Calculated properties

Formula; Space group; Case; Theory; Remark; Atomic volume [Å³ per atom]; lab value
α-bismuth; -; P = 4 GPa; DFT (PBEsol); -; 32; Bi (R-3m) at ambient pressure: volume = 35.38 Å³/atom (diffraction)
antifluorite sodium telluride; -; -; DFT (PBEsol); -; 32; volume = 32.60 Å³/atom (diffraction)
B2 BePd; Pm-3m, no. 221; -; PET-OMat-S (machine-learned potential); -; 11; volume = 11.13 Å³/atom (diffraction)
SrSn2Sb2; P-3m1; -; r2SCAN meta-GGA; -; 34; -
NaCl-type lanthanum monoselenide; -; -; SevenNet-l3i5 (machine-learned potential); -; 28; volume = 27.60 Å³/atom (diffraction)
Al2IrRh; P3m1, no. 156; -; r2SCAN meta-GGA; -; 14; -
Mo3Ag; Pm-3m; -; DFT (PBE); -; 16; -
Ag5Sr; P6/mmm, no. 191; -; PET-MAD-S 1.6 (machine-learned potential); -; 22; volume = 21.47 Å³/atom (diffraction)
AlAg; P4/nmm; -; EAM (force field); -; 17; AlAg (R-3m): volume = 17.18 Å³/atom (diffraction)
rutile hafnia; P42/mnm, no. 136; -; DFT (PBEsol); -; 12; HfO2 (P21/c): volume = 11.53 Å³/atom (diffraction)
ScNi2Si2; I4/mmm; -; DFT (PBEsol); -; 14; -
fluorite-type Ga2Pt; Fm-3m, no. 225; -; r2SCAN meta-GGA; -; 17; volume = 17.21 Å³/atom (diffraction)
AgAlCu; F-43m, no. 216; -; r2SCAN meta-GGA; -; 17; -
fcc iridium; -; -; r2SCAN meta-GGA; -; 14; volume = 14.15 Å³/atom (diffraction)
delta′-NbN; P63/mmc; -; DFT (PBE); -; 11; volume = 10.55 Å³/atom (diffraction)
ZnO; F-43m; at 8 GPa; DFT-LDA; -; 11; ZnO (P63mc) at ambient pressure: volume = 11.90 Å³/atom (293 K, diffraction)
hcp elemental silver; P63/mmc, no. 194; P = 3 GPa; EAM (force field); -; 17; Ag (P63/mmc) at ambient pressure: volume = 17.81 Å³/atom (diffraction)
TaN (tantalum mononitride); P63/mmc, no. 194; -; vdW-DF; -; 11; volume = 9.89 Å³/atom (diffraction)
C2SiTa; P3m1, no. 156; -; DFT-LDA; -; 12; -
KTaO3; Pm-3m; +1.5% biaxial strain in the (001) plane; DFT (PBEsol); -; 13; unstrained KTaO3 (Pm-3m): volume = 12.69 Å³/atom (298 K, diffraction)
AlCuTi; I4mm, no. 107; -; EAM (force field); doubtful: it relaxed to a cell whose proportions differ from the given one's by over 8%; 16; -
Mg3O4Zn; Pm-3m, no. 221; (001) plane strained biaxially by -3%; DFT (PBEsol); -; 9; -
Al2CuPt; P-6m2, no. 187; -; vdW-DF-C09; -; 14; -
MgO; Fm-3m; -0.5% biaxial strain in the (001) plane; vdW-DF-cx; -; 10; unstrained MgO (Fm-3m): volume = 9.34 Å³/atom (diffraction)